Computed values

Task: estimate the PBEsol result for W (Pm-3n) (-1.5% uniaxial strain along [110], other dimensions held) (remark: doubtful).
Answer: mean density of states in a window of roughly ±0.2 eV centred on EF 0.367 states/eV per atom

Task: estimate the PBEsol result for Ni2CuAl3 (P3m1).
Answer: cell volume per atom 13 Å^3/atom

Q: What does PET-OMat-S (machine-learned potential) give for TaNbZn₄Tl₂ (P4/mmm) (+1% biaxial (110) strain at constant perpendicular cell length)?
A: The total energy per atom referenced to zero strain is 2.654 meV atom⁻¹ and the mean in-plane stress σ∥ (positive = tensile) is 2.276 GPa.

Task: estimate the WC result for GaAlPAs (P3m1).
Answer: hole effective mass mh* harmonically averaged over directions 0.195 m0

Task: estimate the r2SCAN result for Ca₂VO₄ (I4̄2d) (ferromagnetic (001) planes stacked antiferromagnetically).
Answer: cell volume per atom 15 Å^3/atom

Q: What does B1WC give for Ba₂LaNbO₆ (C2/m) (+3% uniaxial strain parallel to [010])?
A: The theoretical band gap Eg is 4.5 eV.

Task: estimate the r2SCAN result for Ba₂Mo₂PO₅ (P4/mmm).
Answer: theoretical band gap Eg 0.0 eV

Q: What does WC give for Ta₅V₂ (R3̄m)?
A: The mean density of states in a window of roughly ±0.2 eV centred on EF is 1.489 states/eV per atom.

Q: What does r2SCAN give for ZrW₂C₂ (Immm)?
A: The E_form is -0.4 eV atom⁻¹.

Q: What does LDA give for CsK2Ag3C6 (C2/m) (remark: doubtful: it includes the strain energy of another functional's geometry)?
A: The E_form is 0.5 eV atom⁻¹.

Q: What does r2SCAN+D3(BJ) give for AgSbS₁₆F₆ (C2/c) (1 GPa) (remark: without LO-TO splitting)?
A: The maximum zone-center phonon frequency (no LO-TO splitting) is 648 1/cm.

Task: estimate the PBEsol result for Cu₂HgSiS₂Se₂ (Fmm2).
Answer: bulk modulus B0 75 GPa

Task: estimate the r2SCAN result for cubic perovskite SrSiO₃ (-1.5% isotropic strain within the (001) plane).
Answer: total energy per atom referenced to zero strain 5.489 meV atom⁻¹ and mean in-plane stress σ∥ (positive = tensile) -5.873 GPa

Task: estimate the PBEsol+DMFT result for Ti₂SiWC₄ (P3m1).
Answer: largest long-lived d-shell local moment in the paramagnetic state 0.106 Bohr magnetons, largest instantaneous d-shell magnetic moment 1.488 Bohr magnetons and quasiparticle mass enhancement 1/Z 1.056

Q: What does MACE-MPA-0 (machine-learned potential) give for Mo6RhPd (Pm-3)?
A: The lowest zone-center optical phonon frequency (negative if imaginary) is 66.04 1/cm.

Task: estimate the HSE06 result for WAsS₅ (C2/c).
Answer: E_form -0.1 eV atom⁻¹

Q: What does PET-OMAD-S (machine-learned potential) give for Cs₂TaSBr₅ (I4mm)?
A: The bulk modulus B0 is 12 GPa.

Task: estimate the LDA result for CeNiAlSi₃ (Cmcm) (remark: doubtful: it includes the strain energy of another functional's geometry).
Answer: E_form -0.5 eV atom⁻¹

Task: estimate the TM result for AgMg₅ (I4/mcm) (remark: doubtful: it includes the strain energy of another functional's geometry).
Answer: E_form 0.0 eV atom⁻¹

Task: estimate the HSE06 result for LaYO₃ (Imma) (+1% isotropic strain within the (100) plane).
Answer: theoretical lowest direct band-gap energy E_dir 5.124 eV, hole effective mass mh* harmonically averaged over directions 1.109 m0, total energy per atom referenced to zero strain 2.450 meV atom⁻¹ and mean in-plane stress σ∥ (positive = tensile) 2.724 GPa

Q: What does SevenNet-0 (machine-learned potential) give for WCo4Rh4 (Cm) (+1% biaxial strain in the (100) plane)?
A: The mean in-plane stress σ∥ (positive = tensile) is 3.674 GPa.

Task: estimate the HISS result for TmAuGe (P6₃mc).
Answer: mean density of states in a window of roughly ±0.2 eV centred on EF 0.104 states/eV per atom, spin polarization around the Fermi energy 7.38 % and maximum local spin moment 1.996 Bohr magnetons

Q: What does LDA give for NaYSSe (R3m)?
A: The electron effective mass m* is 0.53 m0.

As measured, unstrained HfN (Fm-3m) has a volume of 11.53 Å³/atom (diffraction).
Task: estimate the MACE-MPA-0 (machine-learned potential) result for rocksalt HfN (+2.4% uniaxial strain parallel to [111]).
Answer: cell volume per atom 12 Å^3/atom

Q: What does r2SCAN give for YZrTiNi₉ (R3m)?
A: The cell volume per atom is 13 Å^3/atom.

Task: estimate the PBEsol result for Nb₂CoIrNi₈ (P4̄m2).
Answer: cell volume per atom 12 Å^3/atom

Q: What does r2SCAN give for Si₄CSn₃ (R3m) (1 GPa)?
A: The cell volume per atom is 23 Å^3/atom.

Q: What does rVV10 give for C₇H₆N₄Se (P1̄)?
A: The cell volume per atom is 11 Å^3/atom.

Task: estimate the BEEF-vdW result for Ta2Ge (I4/mcm) (remark: doubtful: it includes the strain energy of another functional's geometry).
Answer: E_form -0.2 eV atom⁻¹

Q: What does HSE06 give for Cs₃SO₄Cl (P4̄3m)?
A: The theoretical band gap Eg is 5.3 eV.

Q: What does HSE06 give for TaCoNiAl₅ (Pmm2)?
A: The elastic-constant Debye temperature TD is 478.3 K.

Task: estimate the PBEsol+DMFT result for Pd2Pt2Al (I4/mmm).
Answer: largest long-lived d-shell local moment in the paramagnetic state 0.010 Bohr magnetons, largest instantaneous d-shell magnetic moment 0.694 Bohr magnetons and quasiparticle mass enhancement 1/Z 1.006